Formula & Symmetry & System & Method & Remark & Result & experimental value \\
\hline
silver bismuth antimonide (AgBi2Sb) & P2/m, #10 & lattice fixed to that of AgSn2Sb & PBEsol & - & ⟨dNN⟩ 2.926 angstrom; avg. NN distance at the Bi site (6 neighbors) 2.943 angstrom & - \\
rubidium yttrium oxide (RbYO2) & P63/mmc, #194 & at 10 GPa & PBEsol & - & cell parameter a 3.367 angstrom; lattice parameter c 12.39 angstrom; density ρ 5.636 g/cm3; ⟨dNN⟩ 2.379 angstrom; avg. NN distance at the Rb site (6 neighbors) 2.761 angstrom & - \\
hexagonal close-packed lutetium & - & +0.75% strain applied along the [11-20] axis & PBEsol & - & electronic density of states near the Fermi level (within about 0.2 eV) 1.636 states/eV per atom; ⟨vF⟩ 3.054 10⁵ m/s; strain energy 0.400 meV atom⁻¹; uniaxial tensile stress (negative in compression) 0.646 GPa & - \\
Sc2ZnGeO5 & P3m1 & - & LDA & doubtful: it includes the strain energy of another functional's geometry & heat of formation -2.59 eV/atom & - \\
carbon tetrafluoride phase II & - & at 0.5 GPa & HSE06+BSE & - & ground-state direct-exciton binding energy 3.387 eV; photon energy of the first optically allowed exciton resonance 9.696 eV; n_BSE(589 nm) 1.354 & - \\
C4H8N10O8 & P-1, #2 & under biaxial strain of -3% in the (001) plane & r²SCAN+D3(BJ) & - & strain energy 2.538 meV atom⁻¹; average in-plane stress (tensile positive) -1.345 GPa & - \\
intermetallic CoNi7 & Fm-3m, #225 & under biaxial strain of -1.5% in the (001) plane & LDA & - & volume per atom 9.9 Å³/atom & - \\
yttrium indium copper telluride (YInCu2Te4) & P2/m, #10 & - & M08-HX & - & calculated bandgap 2.80 eV & - \\
La4InGa3O12 & P-1 & - & mBEEF & - & calculated direct band gap 4.069 eV & - \\
intermetallic ErZrBi & P4/nmm, #129 & - & MGGAC & - & magnetic moment 0.90 μB per atom & - \\
Al3GaSe6 & Cm & -1.5% biaxial strain in the (001) plane & r2SCAN & - & hole effective mass (harmonic mean over directions) 0.506 m_e; strain energy 2.896 meV atom⁻¹; average in-plane stress (tensile positive) -1.077 GPa & - \\
NbZrW2C4 & P2/m & on the lattice of HfZrW2C4 & r2SCAN & - & Debye temperature (elastic) 626.8 K & - \\
VPSe & Immm, #71 & - & HSE06 & - & maximum local spin moment 1.091 Bohr magnetons & - \\
In2B2P3Sb & R3m, #160 & - & PBEsol & - & heat of formation 0.14 eV/atom & - \\
Ba2ZnWO6 & Fm-3m & - & HSE06 & - & calculated bandgap 4.00 eV & - \\
B2NP & - & sheet & SevenNet-0 (machine-learned potential) & without LO-TO splitting & highest Γ-point phonon frequency 1085 cm^-1 & - \\
V2C & I4/mcm & - & PET-OMAD-S (machine-learned potential) & - & heat of formation -0.42 eV/atom & V2C (phase not stated): formation enthalpy = -147.5 kJ/mol, or -0.5096 eV/atom (298 K) \\
scandium nickel boride (ScNi3B2) & P6/mmm, #191 & - & PET-OMat-S (machine-learned potential) & - & lowest Γ-point phonon frequency excluding acoustic modes (imaginary reported as negative) 145.9 cm^-1 & - \\
intermetallic MoRu2 & C2/m, #12 & - & r2SCAN & - & electronic density of states near the Fermi level (within about 0.2 eV) 0.789 states/eV per atom & - \\
HfPtS4 & P2/m & - & rev-vdW-DF2 & - & volume per atom 20.3 Å³/atom & - \\
ordered In0.75Ga0.25P & R-3m, #166 & at 6 GPa & MACE-MPA-0 (machine-learned potential) & - & volume per atom 18.8 Å³/atom & - \\
intermetallic ScPdGa & P-6m2, #187 & - & PBEsol & - & volume per atom 16.9 Å³/atom & - \\
yttrium orthovanadate & I41/amd, #141 & - & PBEsol & - & calculated direct band gap 2.881 eV & optical gap = 3.7 eV (powder, 295 K, inflection point of the photoluminescence excitation edge) \\
intermetallic Mn3Ru4Zn & R-3m, #166 & - & PBEsol & - & magnetic moment 0.92 μB per atom & - \\
MoPd12 & Im-3 & - & r2SCAN & - & lowest Γ-point phonon frequency excluding acoustic modes (imaginary reported as negative) 76.33 cm^-1 & - \\
intermetallic ScHf3Co8 & R3m, #160 & - & MACE-MPA-0 (machine-learned potential) & - & elastic constant C44 49.58 GPa; polycrystalline Poisson's ratio ν (Hill average) 0.359; vL (polycrystal) 4.750 km/s; aggregate shear-wave velocity VS 2.228 km/s; Debye temperature (elastic) 312.8 K & - \\
intermetallic CoPdNi & Imm2, #44 & under biaxial strain of -1.6% in the (001) plane & EAM (force field) & - & strain energy 4.713 meV atom⁻¹; average in-plane stress (tensile positive) -3.794 GPa & - \\
ordered Zn0.25Cd0.75S0.875Se0.125 & P3m1, #156 & - & r2SCAN & - & heat of formation -0.80 eV/atom & - \\
intermetallic TaCoRuAl5 & Pmm2, #25 & - & PBEsol & - & volume per atom 14.1 Å³/atom & - \\
C3H6N8 & P-1, #2 & at 2 GPa & rVV10 & doubtful & hole effective mass (harmonic mean over directions) 2.813 m_e & - \\
tin(IV) bromide & C2/c, #15 & at 8 GPa & r²SCAN+D3(BJ) & - & volume per atom 26.0 Å³/atom & SnBr4 (P21/c) at ambient pressure: volume = 38.96 Å³/atom (diffraction) \\
intermetallic CdAg3 & C2/m, #12 & - & PET-OMAD-S (machine-learned potential) & - & ΔE relative to Pm-3m 12.49 meV atom⁻¹ & - \\